{"compound": "Sb2S3", "space_group": "No. 12", "experimental value": "Sb2S3 (Pnma): volume = 24.25 Å³/atom (diffraction)", "method": "DFT-LDA", "cell volume per atom [Å3/atom]": 23}